1. Mn2Co3Al (No. 65): HSE06 hybrid DFT near-Fermi-level density of states (DOS, window half-width ≈ 0.2 eV) 0.446 states/eV per atom, electron spin polarization in an energy window around EF -39.32 %, largest on-site spin moment 3.929 Bohr magnetons
2. MoRh2Zn (I4/mmm): r2SCAN meta-GGA ρ 10.88 g/cm^3, mean nearest-neighbor separation 2.680 Å, cell parameter a 3.908 Å, cell parameter along the c axis 7.335 Å, mean bond length between the Mo site and its 12 nearest neighbours 2.708 Å
3. CuO2F6 (No. 2), at 1 GPa: rVV10 magnetic moment 0.11 μ_B/atom
4. Co2InGe2 (No. 164): PBEsol+DMFT theoretical band gap Eg 0.00 eV
5. TaHfInC (No. 164): DFT-LDA E_f -0.63 eV per atom
6. PbHfO3 (No. 12): DFT-LDA theoretical band gap Eg 2.20 eV; vs experimental value: PbHfO3 (perovskite, Pbam): band gap 3.4 eV (optical measurement)
7. ordered TaAs0.75P1.25 (No. 1): DFT-LDA theoretical band gap Eg 0.00 eV
8. AuInSn (F-43m): N12 (remark: without LO-TO splitting) highest phonon wavenumber at q = 0 (without LO–TO splitting) 115 1/cm